DFT results

PBEsol run on cubic ZrHf3N4 (Pm-3m, no. 221) (remark: doubtful: two programs disagree under PBEsol) finished: average volume per atom = 11.4 Å3/atom
MACE-MPA-0+D3(BJ) (machine-learned potential) run on In5AlN6 (P31m) finished: average volume per atom = 14.7 Å3/atom
EAM (force field) run on trigonal Al6CuNi2Pt (P3m1, no. 156) finished: average volume per atom = 15.8 Å3/atom
PBEsol run on orthorhombic RhGe (Pnma, no. 62) finished: average volume per atom = 14.9 Å3/atom; vs measured: volume 15.01 Å³/atom (diffraction)